Simulation summary

Cl2K (space group C2/m, No. 12) / r2SCAN / V/N 32.1 Å3/atom
Cs2GeO6Te (space group P-31c, No. 163) / r2SCAN+rVV10 / V/N 19.1 Å3/atom
NOSbTh2 (space group I-4m2, No. 119) / r2SCAN+D4 / V/N 21.0 Å3/atom
NiSnTe2 (space group R-3m, No. 166) / LDA / V/N 22.6 Å3/atom
CdSb2Sr (space group Imm2, No. 44) / r2SCAN+rVV10 / V/N 29.5 Å3/atom
CrF2 (space group I4/mcm) / r2SCAN+U / V/N 14.3 Å3/atom [lab value: CrF2 (P21/c): volume 12.96 Å³/atom (diffraction)]
Cr3Ga2O8 (space group C2/m, No. 12) / HSE06 / V/N 10.8 Å3/atom
PaRh6GaAs3 (space group P-6m2) / r2SCAN / V/N 15.6 Å3/atom
barium monoferrite (BaFe2S4) / r2SCAN+rVV10 / V/N 22.2 Å3/atom
MnRhSe3Tl (space group P63mc, No. 186) / r2SCAN / V/N 23.5 Å3/atom
Ag3Bi3Ca2S8 (space group R-3m, No. 166) / r2SCAN / V/N 22.6 Å3/atom
EuAuSi (space group I41md) / r2SCAN / V/N 22.8 Å3/atom